Calculated properties

Within DFT-r2SCAN, monoclinic AlCaLaS4 (space group P21/m) is found to have an average volume per atom of 23.6 Å³ per atom.
monoclinic RuV10 (space group C2/m) (+2% biaxial strain parallel to (001)) was studied in PET-OMat-S (machine-learned potential), where its average volume per atom equals 13.6 Å³ per atom.
In8Se3 (space group R-3m) was studied in r2SCAN+rVV10, where its average volume per atom equals 26.1 Å³ per atom.
rhombohedral MoO8SrTl2W (space group R3m) was studied in DFT-r2SCAN, where its average volume per atom equals 17.6 Å³ per atom.
Within DFT-PBEsol, hexagonal GaMn3 (space group P63/mmc) (pressurized to 6 GPa) (remark: not the ground state) is found to have an average volume per atom of 11.0 Å³ per atom.
cubic AuMgSb (space group F-43m) (-2% biaxial strain parallel to (001)) was studied in TM, where its average volume per atom equals 21.9 Å³ per atom.
cubic Cu6PbS8W (space group F-43m) was studied in PET-OMAD-S (machine-learned potential), where its average volume per atom equals 19.6 Å³ per atom.
Within DFT-r2SCAN, trigonal GaIn2La3 (space group P-3m1) is found to have an average volume per atom of 29.6 Å³ per atom.
Within WC, orthorhombic MoNb2O8 (space group Cmm2) is found to have an average volume per atom of 14.0 Å³ per atom.
Within DFT-PBEsol, trigonal Hg3Se4Te2Zn3 (space group P3m1) is found to have an average volume per atom of 27.5 Å³ per atom.
Within mBEEF, trigonal BiO8SiSrV (space group P3) is found to have an average volume per atom of 13.8 Å³ per atom.
monoclinic Fe2Ge3Nb2Sc2Si (space group Cm) (+1.5% biaxial strain parallel to (100)) was studied in DFT-r2SCAN, where its average volume per atom equals 16.1 Å³ per atom.
monoclinic CdCsGaP2 (space group C2/m) was studied in DFT-r2SCAN, where its average volume per atom equals 28.5 Å³ per atom.
gamma-Bi2O7Sn2 was studied in DFT-HSE06, where its average volume per atom equals 13.6 Å³ per atom.
SrCu3InS4 (space group Ama2) was studied in DFT-r2SCAN, where its average volume per atom equals 20.2 Å³ per atom.
Ca2AsI (space group P3m1) was studied in DFT (LDA), where its average volume per atom equals 31.6 Å³ per atom. In the lab, Ca2AsI (R-3m) shows a volume of 31.10 Å³/atom (diffraction).
Within DFT-r2SCAN, orthorhombic Ge2NiSr (space group Cmcm) (-2.4% biaxial strain parallel to (010)) is found to have an average volume per atom of 19.2 Å³ per atom.
AgBiSiSe4 (space group P1) was studied in DFT-r2SCAN, where its average volume per atom equals 27.9 Å³ per atom.
Within DFT (LDA), rhombohedral Ta2V3W (space group R-3m) (+2% biaxial strain parallel to (11-20)) is found to have an average volume per atom of 15.1 Å³ per atom.
tetragonal Ag2Ni5 (space group I4/mmm) was studied in DFT-PBEsol, where its average volume per atom equals 12.2 Å³ per atom.
Within DFT-r2SCAN, orthorhombic BrINa2 (space group Imma) is found to have an average volume per atom of 30.2 Å³ per atom.
Within DFT-PBEsol, CdZnO2 (space group P3m1) (-1% uniaxial strain along [1-100]) is found to have an average volume per atom of 13.9 Å³ per atom.
rhombohedral CNiO3 (space group R-3c) was studied in DFT-r2SCAN (remark: not the ground state), where its average volume per atom equals 8.9 Å³ per atom. When CNiO3 (R-3c) is measured, the volume is 9.05 Å³/atom (diffraction).
Within DFT-r2SCAN, hexagonal Ba2I6Sr (space group P-62m) is found to have an average volume per atom of 41.0 Å³ per atom.